## CaIrAl4Si2 [P4/mmm]
r2SCAN meta-GGA results
mass per unit volume: 4.58 g/cm3
decomposition energy (negative if stable): -35 meV atom⁻¹
cohesive energy: 4.71 eV/atom
Fermi-level density of states: 0.18 per eV per atom

## Si7B6O23 [Ima2], compare: mixture
PBEsol against the same mixture results
PBEsol decomposition energy ΔE_decomp (compound minus competing-phase mixture): 26 meV atom⁻¹

## NaBi2VO6 [P21]
r2SCAN meta-GGA results
average volume per atom: 14.9 Å3/atom

## AlAsO4 [I4_1md]
r2SCAN meta-GGA results
G: 152.4 GPa
E: 375 GPa

## Li3NO4 [Pmn2_1]
HSE06 hybrid DFT results
theoretical energy band gap: 7.68 eV

## Pb2MnO4 [Fmm2]
r²SCAN+rVV10 results
average volume per atom: 13.2 Å3/atom
experiment: Pb2MnO4 (P-421c): volume = 14.98 Å³/atom (diffraction)

## K2Ge2O5 [R3]
DD-RSH-CAM with spin-orbit coupling results
theoretical Eg^dir − Eg (DD-RSH-CAM): 0.00 eV

## BaBeSi [P6_3/mmc]
r²SCAN+rVV10 results
ΔEf: -0.24 eV/atom

## CrTiO4 [Pmmm]
r²SCAN+U results
average volume per atom: 10.0 Å3/atom

## Ag3V2F14 [C2/m]
r²SCAN+U results
mass per unit volume: 3.69 g/cm3

## Li3Sb [Fm-3m]
HSE06 hybrid DFT results
ΔEf: -0.73 eV/atom

## Cs7Fe4As4Cl5 [P4/mmm]
r2SCAN meta-GGA results
mass per unit volume: 4.56 g/cm3
decomposition energy (negative if stable): 18 meV atom⁻¹
cohesive energy: 3.38 eV/atom
Fermi-level density of states: 0.19 per eV per atom

## Ti4Nb9 [I4/m]
r2SCAN meta-GGA results
remark: the magnetic order is undecided
magnetic moment per atom: 0.20 μB/atom

## CdMnOF2 [Cc]
r²SCAN+U results
largest atom-resolved magnetic moment: 4.11 μ_B
magnetisation μ0M: 0.00 T
E(lowest non-FM order) − E(FM): -26 meV per magnetic atom

## TiMn5Ga3Sn [R3m]
r²SCAN+rVV10 results
average volume per atom: 15.1 Å3/atom

## Ni2O2F [P-1]
r2SCAN meta-GGA results
average volume per atom: 9.7 Å3/atom

## CsKVF7 [Pmmn]
r²SCAN+U results
mass loss as F2 in the first decomposition step: 5.3 %

## Zr2Nb5C2 [P4/nmm]
r2SCAN meta-GGA results
ΔEf: -0.43 eV/atom

## CsTlIn2Te4 [I422]
r2SCAN meta-GGA results
mass per unit volume: 6.00 g/cm3
decomposition energy (negative if stable): 20 meV atom⁻¹
cohesive energy: 2.77 eV/atom

## MnCl3 [R-3c]
HSE06 hybrid DFT results
theoretical Eg^dir: 0.37 eV

## PbNbS2 [P6_3/mmc]
r²SCAN+rVV10 results
average volume per atom: 21.7 Å3/atom

## LaCo2As2 [I4/mmm]
DFT (PBE) results
largest atom-resolved magnetic moment: 0.79 μ_B
magnetisation μ0M: 0.22 T
abs((N_↑ − N_↓)/(N_↑ + N_↓)) at EF: 3 %
E(lowest non-FM order) − E(FM): 14 meV per magnetic atom
experiment: saturation moment per atom = 0.2 μB (single crystal, 2 K, magnetization against field)

## LuPa2Sc2Pt5 [Cmcm]
r2SCAN meta-GGA results
average volume per atom: 20.6 Å3/atom

## B33 HfPt [Cmcm]
DFT (PBE) results
ΔEf: -1.12 eV/atom
experiment: formation enthalpy = -226 kJ/mol, or -1.171 eV/atom (experimental value quoted from Gachon et al.)